DFT results

In2AlGa3N6 (P1)
functional: PBEsol
calculated band gap: 1.3 eV

Hf2ZrS6, free-standing 2D crystal
functional: PBEsol
mean in-plane Young's modulus of the sheet: 84.40 N/m

Al2Cu(001) (P2/m), 19.6-Å-thick slab
functional: PBEsol
density of states within about 0.2 eV of the Fermi level: 0.335 states/eV per atom

MnCoCuAl (P4mm), (110) surface, 8.3 Å film
functional: PBEsol
remark: not the ground state
work function: 4.7 eV

ScAlIn2O6 (R3)
functional: SevenNet-l3i5 (machine-learned potential)
shear modulus (Hill average): 72.02 GPa
Young's modulus (Hill average): 189.4 GPa
elastic constant C11: 295.5 GPa
elastic constant C12: 151.9 GPa
elastic constant C13: 106.5 GPa
elastic constant C33: 234.7 GPa

RuNiSi4(101) (P4/mmm), 9.6-Å-thick slab
functional: SevenNet-l3i5 (machine-learned potential)
surface energy: 1.2 J/m²

wurtzite cadmium selenide(10-10), 11.4-Å-thick slab
functional: PBE+D3(BJ)
electron affinity: 4.5 eV
experiment: CdSe (P63mc): electron affinity = 4.95 eV (approximate value)

NbTiCN (I-4m2)
functional: revPBE
remark: doubtful: it includes the strain energy of another functional's geometry
formation energy: -1.0 eV per atom

ordered In0.5Ga0.5P (R3m), zinc on the indium site (Zn_In) (site 1 of 2), substituted fraction x = 1/8
functional: LDA
remark: doubtful: it includes the strain energy of another functional's geometry
substitution energy: 0.2 eV

Ga3As2Sb(010) (Imm2), 12.3-Å-thick slab
functional: PW91
remark: doubtful: it includes the strain energy of another functional's geometry
surface energy: 0.6 J/m²

GeSb2Se4 (R3m), neutral germanium vacancy (V_Ge), vs. pure elements, 28 atoms/cell
functional: r2SCAN+rVV10
remark: doubtful: it includes the strain energy of another functional's geometry
formation energy: 1.2 eV

GeAsSe (Pnna), free-standing 2D crystal, 2 ML
functional: HSE06@PBE
electron affinity: 3.7 eV

ScInN2 (I41/amd), (001) surface, 4.5 Å film
functional: PBEsol
surface energy: 1.1 J/m²

ordered Sn0.125Si0.875 (C2/m)
functional: PET-OMat-S (machine-learned potential)
volume: 22 Å³ per atom

Sb2SeTe2 (R3m), free-standing 2D crystal, 3 ML
functional: r2SCAN+D4
remark: doubtful
electron affinity: 5.2 eV

fcc lanthanum(001) (Fm-3m), 7.7-Å-thick slab
functional: LDA
calculated band gap: 0.0 eV
experiment: bulk La (Fm-3m): band gap = 0 eV (a metal, no gap)

In2CN(11-20) (R-3m), 6.7-Å-thick slab
functional: PET-OMAD-S (machine-learned potential)
surface energy: 1.4 J/m²

Mg2ZnPd (Fm-3m), (110) surface, 9.1 Å film
functional: PBE
surface energy: 0.9 J/m²

nickel monosilicide (NiSi) (Pmmn), platinum on the nickel site (Pt_Ni), substituted fraction x = 1/16
functional: PBEsol
substitution energy: 0.0 eV

rock-salt ScN (Fm-3m)
functional: PBEsol
volume: 11 Å³ per atom
experiment: volume = 10.94 Å³/atom (diffraction)

ordered Mg0.5Cd0.5Te (P-4m2), bismuth on the magnesium site (Bi_Mg), substituted fraction x = 1/8
functional: PBEsol
remark: doubtful
net spin moment of the cell: 0.913 μB

FeCoNi (Imm2)
functional: PBEsol
magnetic moment: 1.6 μB per atom
experiment: Fe0.3333Co0.3333Ni0.3333 (alloy, Fm-3m): saturation moment per atom = 1.7 μB (5 K, SQUID magnetometry)

Ta2NbC3 (P-6m2), neutral tantalum vacancy (V_Ta) (site 1 of 3), vs. pure elements, 36 atoms/cell
functional: PET-OMAD-S (machine-learned potential)
formation energy: 5.3 eV

ordered Hf0.5Zr0.5SSe (P3m1), antimony on the selenium site (Sb_Se) (next to 3 Hf), substituted fraction x = 1/8
functional: PBE+D3(BJ)
lattice constant a: 3.653 Å
lattice constant c: 11.96 Å
mean distance from the doped site to its 3 nearest neighbours: 2.946 Å
change in volume per atom: 0.192 %